formula & symmetry & method & result & expt. \\
\hline
M-yttrium orthotantalate & - & r2SCAN & highest vibration at Γ, without the longitudinal shift 820 cm⁻¹; scattering efficiency of the strongest Raman line between 120 and 400 cm⁻¹ 142.9 10⁻⁹ per cm and steradian; share of the strongest Raman line between 120 and 400 cm⁻¹ in the spectrum's area 17 %; scattering efficiency of all the Raman lines between 120 and 400 cm⁻¹, longitudinal ones aside 400.7 10⁻⁹ per cm and steradian & highest zone-centre phonon = 825 cm⁻¹ (powder, Raman at room temperature) \\
PTI (C2HN3) & P6_3/mcm & r2SCAN+rVV10 & highest vibration at Γ, without the longitudinal shift 3604 cm⁻¹; strongest Raman line between 120 and 400 cm⁻¹ 381 cm⁻¹; scattering efficiency of the strongest Raman line between 120 and 400 cm⁻¹ 16.6 10⁻⁹ per cm and steradian; share of the strongest Raman line between 120 and 400 cm⁻¹ in the spectrum's area 2 %; scattering efficiency of all the Raman lines between 120 and 400 cm⁻¹, longitudinal ones aside 18.6 10⁻⁹ per cm and steradian & - \\
AlAsO4 & I-4 & r2SCAN & highest vibration at Γ, without the longitudinal shift 980 cm⁻¹; strongest Raman line between 120 and 400 cm⁻¹ 359 cm⁻¹; scattering efficiency of the strongest Raman line between 120 and 400 cm⁻¹ 101.8 10⁻⁹ per cm and steradian; share of the strongest Raman line between 120 and 400 cm⁻¹ in the spectrum's area 50 %; scattering efficiency of all the Raman lines between 120 and 400 cm⁻¹, longitudinal ones aside 141.4 10⁻⁹ per cm and steradian & - \\
YCuGa6 & P4/mmm & r2SCAN & highest vibration at Γ, without the longitudinal shift 284 cm⁻¹; lowest optical vibration -21 cm⁻¹ & - \\
RbPrCdS3 & Cmcm & r2SCAN+rVV10 & highest vibration at Γ, without the longitudinal shift 296 cm⁻¹; frequency of the strongest Raman line 285 cm⁻¹; scattering efficiency of the strongest Raman line above 50 cm⁻¹ 329.4 10⁻⁹ per cm and steradian; share of the strongest Raman line in the spectrum's area 50 %; scattering efficiency of all the Raman lines above 50 cm⁻¹, longitudinal ones aside 657.8 10⁻⁹ per cm and steradian & - \\
NaCu3O2 & R-3m & r2SCAN+U & highest vibration at Γ, without the longitudinal shift 649 cm⁻¹; share of the strongest infrared line in the strength of all 67 %; strength of the strongest infrared line 733 km/mol per formula unit; strength per volume of all the infrared lines 12.62 km/mol per Å³; frequency of the strongest infrared line 649 cm⁻¹ & - \\
Pa2BeB10 & P4/mmm & r2SCAN & highest vibration at Γ, without the longitudinal shift 1304 cm⁻¹; lowest optical vibration 65 cm⁻¹; root-mean-square frequency of the vibrations 642 cm⁻¹ & - \\
Co2AlB2 & Cmmm & r2SCAN & highest vibration at Γ, without the longitudinal shift 872 cm⁻¹; lowest optical vibration 173 cm⁻¹; root-mean-square frequency of the vibrations 417 cm⁻¹ & - \\
CoBe2Al4 & Cmcm & r2SCAN & highest vibration at Γ, without the longitudinal shift 497 cm⁻¹; lowest optical vibration -2 cm⁻¹ & - \\
silicon(IV) oxide & I-42d & r2SCAN & highest vibration at Γ, without the longitudinal shift 1211 cm⁻¹; share of the strongest infrared line between 770 and 1250 cm⁻¹ in the strength of all 27 %; strength of the strongest infrared line between 770 and 1250 cm⁻¹ 747 km/mol per formula unit; strength per volume of all the infrared lines between 770 and 1250 cm⁻¹ 60.68 km/mol per Å³; strongest infrared line between 770 and 1250 cm⁻¹ 1071 cm⁻¹ & SiO2 (P42/mnm): highest zone-centre phonon = 966.2 cm⁻¹ (Raman) \\
Tb4YN3 & R-3m & r2SCAN & highest vibration at Γ, without the longitudinal shift 497 cm⁻¹; lowest optical vibration 26 cm⁻¹; frequency of Y in step with its own copies 63 cm⁻¹ & - \\
Na2Pd5P3 & C2/c & r2SCAN & highest vibration at Γ, without the longitudinal shift 384 cm⁻¹; lowest optical vibration -37 cm⁻¹ & - \\